We ran DFT-HSE06 on BaPb₂F₆ (I4/mmm) and found that its volume is 18.3 Å³ per atom.
We ran r²SCAN, of the electrons alone, at long wavelengths on HgZn3S4 (I-42m) and found that its refractive index is 2.475 and its birefringence is 0.023.
We ran DFT-r2SCAN on Lu₂Cu₂SeS₃ (P3m1) and found that its electron mass in the lightest direction is 0.535 mₑ, its electron mass in the heaviest direction is 2.079 mₑ, its density-of-states mass of the electrons is 2.086 mₑ, its electrons' distance to the next band at their edge is 0.15 eV, its hole mass in the lightest direction is 0.448 mₑ and its hole mass in the heaviest direction is 1.227 mₑ.
When cubic KTaO₃ is calculated with HSE06+D3, the net moment is 0.00 μB per atom.
We ran DFT-r2SCAN on PdCu3H (Pm-3m) and found that its density is 9.55 g/cm³, its energy above competing phases is 110 meV/atom, its cohesive energy is 3.60 eV/atom and its states at Fermi level is 0.28 per eV per atom.
When Pt₂ZrSn (P6₃/mmc) is calculated with DFT-r2SCAN, the volume is 18.8 Å³ per atom.
When KBF4 (I-42m) is calculated with r²SCAN+rVV10, the volume is 14.8 Å³ per atom. When KBF4 (Pnma) is measured, the volume is 13.97 Å³/atom (diffraction).
When LiV2ReO9 (P-3m1) is calculated with DFT-r2SCAN, the electronic permittivity is 3.32, the lowest optical vibration is 35 cm⁻¹, the highest vibration at Γ, with the longitudinal shift is 1095 cm⁻¹, the largest principal refractive index is 1.90 and the largest principal Born charge of V is 6.38 e.
When Na5PbSb (R3m) is calculated with DFT-r2SCAN, the volume is 27.4 Å³ per atom.
When LaNiAsH (P3m1) is calculated with DFT-r2SCAN, the density is 7.13 g/cm³, the energy above competing phases is -30 meV/atom, the cohesive energy is 4.46 eV/atom and the states at Fermi level is 0.35 per eV per atom.
We ran r²SCAN+rVV10 on KPH₂Se₂ (C2/c) and found that its shear modulus is 4 GPa and its Young's modulus is 10 GPa.
When CeThPoO₆ (Cm) is calculated with DFT-r2SCAN, the net moment is 0.00 μB per atom.